Calculated properties

Within r²SCAN, Li4O(O2) in C2/m is found to have a volume of 8.4 Å³/atom. Within r²SCAN, Tl2Se3 in C2/c is found to have a volume of 28.9 Å³/atom. Within r²SCAN, Ag4Tl3 in R-3m is found to have a volume of 22.7 Å³/atom. Within r²SCAN, Th4Re3Tc3Al2 in No. 187 is found to have a volume of 19.6 Å³/atom. La2CCl in No. 166 was studied in r²SCAN, where its volume equals 23.7 Å³/atom. Measurements on it find a volume of 23.54 Å³/atom (diffraction). CsCdIBr2 in No. 123 was studied in r2SCAN+rVV10, where its volume equals 35.9 Å³/atom. Rb2UZrO6 in P4mm was studied in r²SCAN, where its volume equals 15.2 Å³/atom. K2OsONI5 in No. 62 was studied in r2SCAN+rVV10, where its volume equals 32.7 Å³/atom. Within r2SCAN+rVV10, TaNbO2Cl4 in No. 8 is found to have a volume of 19.9 Å³/atom. AgAuS in No. 12 was studied in r²SCAN, where its volume equals 20.7 Å³/atom. Within r2SCAN+rVV10, TlLaGeCl6 in No. 143 is found to have a volume of 25.6 Å³/atom. Within r²SCAN, wolframite-type InVO4 in P2/c is found to have a volume of 11.0 Å³/atom. In the lab, InVO4 (Cmcm) shows a volume of 13.53 Å³/atom (diffraction).